Calculated properties

r2SCAN meta-GGA gives Sc3Ga2N5 in I-4m2 a cell volume per atom of 13.3 Å³ per atom. PET-MAD-S 1.6+D3(BJ) (machine-learned potential) gives V2O5 in P-1 a cell volume per atom of 12.9 Å³ per atom. Experiment gives V2O5 (Pmmn) a volume of 12.80 Å³/atom (292 K, diffraction). MACE-MPA-0 (machine-learned potential) gives ZnRu3Nb8 in P4/mmm a cell volume per atom of 16.7 Å³ per atom. SevenNet-l3i5 (machine-learned potential) predicts that Au4HfScSi2 in Amm2 has a cell volume per atom of 17.8 Å³ per atom. r²SCAN+D3(BJ) gives CAl4Cl6O in R3m a cell volume per atom of 26.2 Å³ per atom. DFT (PBEsol) gives Cs2AuI3Br2 in P-1 a cell volume per atom of 43.0 Å³ per atom. DFT-LDA gives half-Heusler NiYSb (biaxial ε∥ = -1.6%, (001) plane) a cell volume per atom of 19.6 Å³ per atom. In the lab, unstrained NiYSb (F-43m) shows a volume of 20.96 Å³/atom (diffraction). DFT-LDA gives cubic GaN (uniaxial strain ε = -0.8% along [110]) a cell volume per atom of 11.5 Å³ per atom. As measured, unstrained GaN (P63mc) has a volume of 11.52 Å³/atom (diffraction). HSE06 hybrid DFT predicts that Co3Pt5 in Pmm2 (remark: doubtful: the cell isn't fully relaxed) has a cell volume per atom of 14.4 Å³ per atom. DFT (PBEsol) predicts that KAlSe2 in I4/mcm (-2.4% biaxial strain in the (001) plane) has a cell volume per atom of 24.3 Å³ per atom. MACE-MPA-0 (machine-learned potential) predicts that GaAlRh2Fe2Ti2 in P-4m2 has a cell volume per atom of 13.3 Å³ per atom. AM05 gives InAlSb2 in Cm (remark: doubtful: it relaxed to a cell whose proportions differ from the given one's by over 8%) a cell volume per atom of 25.0 Å³ per atom. DFT-LDA gives orthorhombic PVO4 in Cmcm (parallel spin alignment) a cell volume per atom of 10.1 Å³ per atom. Measurements on PVO4 (Cmcm) find a volume of 10.65 Å³/atom (diffraction). HSE06 hybrid DFT gives Ni3RuY4 in I4/mmm a cell volume per atom of 19.3 Å³ per atom. PET-OMat-S (machine-learned potential) predicts that Ir5WTi3Ta3 in Cmm2 (pressure: 5 GPa) has a cell volume per atom of 15.5 Å³ per atom. DFT (PBEsol) predicts that cubic BaTiO3 in Pm-3m (at 4 GPa) has a cell volume per atom of 12.4 Å³ per atom. Experimentally, BaTiO3 (Pm-3m) at ambient pressure has a volume of 12.86 Å³/atom (diffraction). HSE06 hybrid DFT predicts that Mg2Cd3S3Se2 in Imm2 has a cell volume per atom of 25.7 Å³ per atom. r2SCAN meta-GGA gives MoSi2-type AlAu2 in I4/mmm a cell volume per atom of 16.6 Å³ per atom. DFT (PBEsol) predicts that ordered ScAs0.5Sb0.5 in R-3m (biaxial ε∥ = -0.75%, (10-10) plane) has a cell volume per atom of 21.9 Å³ per atom. r2SCAN meta-GGA predicts that Hg3Mg3Se4Te2 in P3m1 (pressure: 3 GPa) has a cell volume per atom of 28.3 Å³ per atom. HSE06+D3 predicts that AuAgS in C2/c has a cell volume per atom of 22.9 Å³ per atom. r2SCAN meta-GGA predicts that RhIrSrO6 in P-31m (remark: doubtful) has a cell volume per atom of 13.9 Å³ per atom. r2SCAN meta-GGA predicts that AgAuHf in I4mm has a cell volume per atom of 18.3 Å³ per atom. DFT (PBEsol) gives Ni2MgO5 in Cmcm (ferromagnetic) (remark: doubtful) a cell volume per atom of 12.6 Å³ per atom. PET-OMat-S (machine-learned potential) predicts that CoTa in Pm-3m (biaxial ε∥ = -3%, (001) plane) (remark: not the ground state) has a cell volume per atom of 14.3 Å³ per atom. vdW-DF-C09 gives IrO2 in P4_2/mnm a cell volume per atom of 10.6 Å³ per atom. In the lab, it shows a volume of 10.68 Å³/atom (diffraction). DFT (PBEsol) predicts that ZnRh5Ni4 in P4/mmm has a cell volume per atom of 12.3 Å³ per atom. r²SCAN+rVV10 predicts that V6WSi in Pm-3 has a cell volume per atom of 13.4 Å³ per atom. PET-OMat-S (machine-learned potential) predicts that GaIn5As2Sb4 in Cm (biaxial ε∥ = -0.5%, (010) plane) has a cell volume per atom of 32.8 Å³ per atom. optPBE-vdW predicts that CSe2 in P4_2/mnm has a cell volume per atom of 33.2 Å³ per atom. DFT-LDA gives CdInN in P4/nmm a cell volume per atom of 16.4 Å³ per atom. r²SCAN+rVV10 predicts that CrTlCs2F6 in Fm-3m has a cell volume per atom of 18.8 Å³ per atom.